[GGA-PBEsol] orthorhombic ordered IrGe₀.₅Si₀.₅ (Pmn2₁, orthorhombic): mean density of states in a window of roughly ±0.2 eV centred on EF = 0.469 states/eV per atom
[GGA-PBE] monoclinic magnesium zinc oxide MgZn₂O₃ (Cm, monoclinic), uniaxial [100] strain of +2.4% (remark: doubtful: the differences between the cells may be largely numerical noise or rounding): electron effective mass m* = 0.23 mₑ
[GGA-PBE] cubic calcium titanium oxide (Pm3̄m, cubic), in the SrTiO₃ lattice: calculated minimum direct band gap = 2.287 eV [experiment: unstrained CaTiO3 (orthorhombic perovskite, Pnma): smallest direct gap 3.5 eV (Gamma-Gamma, approximate)]
[GGA-PBEsol] Zr3Nb2O10 (C2/m): mean atomic volume = 10.5 A^3/atom
[MACE-MPA-0 (machine-learned potential)] orthorhombic ordered W₀.₅Mo₀.₅O₂ (Cmmm, orthorhombic) (remark: doubtful: it relaxed to a cell whose proportions differ from the given one's by over 8%): GH = 69.42 GPa, E_Hill = 187.1 GPa, ν_VRH = 0.348, longitudinal wave velocity of the polycrystalline aggregate = 6.269 km/s, polycrystalline shear wave velocity = 3.028 km/s, Debye temperature (elastic) = 435.8 K
[GGA-PBE] delta-Ni₃Sb, uniaxial [001] strain of +2%: ⟨ε⊥⟩ = -0.677 %
[PW91] trigonal Cd₂AsCl (P3m1, trigonal), ε_biax = +2.4% in the (0001) plane, all other strains zero: avg. in-plane stress (+ = tension) = 1.889 GPa
[LDA] Ta5WN6 (Pmm2): mean density of states in a window of roughly ±0.4 eV centred on EF = 0.206 states/eV per atom
[PBE+D3(BJ)] hexagonal NbSSe (P6̄m2, hexagonal), +0.75% (0001) biaxial strain: cell parameter a = 3.383 angstrom, lattice parameter c = 23.67 angstrom, theoretical density = 5.774 g/cm^3, nearest-neighbor distance averaged over all atoms = 2.532 angstrom, minimum first-shell distance around Se = 2.584 angstrom, maximum first-shell bond length around selenium = 2.586 angstrom
[GGA-PBEsol] rhombohedral ordered Sn₀.₃Ge₀.₆Si₀.₁ (R3m, rhombohedral): mean atomic volume = 26.0 A^3/atom
[RPBE+D3] orthorhombic ordered In₀.₅Al₀.₅P (Pmn2₁, orthorhombic): calculated minimum direct band gap = 1.554 eV [experiment: In0.5Al0.5P (alloy, F-43m): smallest direct gap 2.69 eV (film, 5 K)]
[PBE+D3(BJ)] trigonal hafnium tin sulfide Hf₃SnS₈ (P3̄m1, trigonal): calculated minimum direct band gap = 1.627 eV
[GGA-PBEsol] orthorhombic PdBi₂ intermetallic (Pnnm, orthorhombic): mean atomic volume = 26.1 A^3/atom [experiment: PdBi2 (I4/mmm): volume 24.46 Å³/atom (diffraction)]
[AM05] rhombohedral silver sodium oxide AgNa₃O₂ (R3̄m, rhombohedral): electron effective mass m* = 0.71 mₑ
[GGA-PBE] Hf₂ZrS₃Se₃, nanosheet: CBM depth below vacuum = 5.08 eV
[PBE0@PBE] hexagonal ordered W₀.₅Mo₀.₅S₂ (P6̄m2, hexagonal): calculated minimum direct band gap = 2.925 eV [experiment: W0.5Mo0.5S2 (alloy, P63/mmc): smallest direct gap 1.85 eV (photoluminescence)]